Formula  Space group  Theory  Theoretical band gap [eV]  experimental value
Mg2CdF6  P-31m  HSE06  7.26  -
ordered Na0.5Li2.5As  P4/mmm  HSE06  1.51  -
IrSb2  P21/c  r2SCAN  0.12  band gap = 0.98 eV (polycrystal, from high-temperature transport measurements)
thallium(I) orthovanadate (Tl3VO4)  Imm2  HSE06  3.15  -
Cs2KSc3Zr2S10  Cm  HSE06  2.44  -
LiSrBi  Pnma  HSE06  1.04  -
mercurous sulfate (Hg2SO4)  Pmma  r2SCAN+D4  2.01  -
K5(NO2)(OH)4  P1  HSE06+D3  2.75  -
Fe3Rh2Ge  P-3m1  r2SCAN+rVV10  0.00  -
β-copper(I) thiocyanate  P63mc  HSE06  3.10  band gap = 3.6 eV
Bi2Hg3Se2Cl8  C2/m  r2SCAN  3.47  -
Ba2Zn2As2O  P-6m2  G0W0 with spin-orbit coupling  1.18  -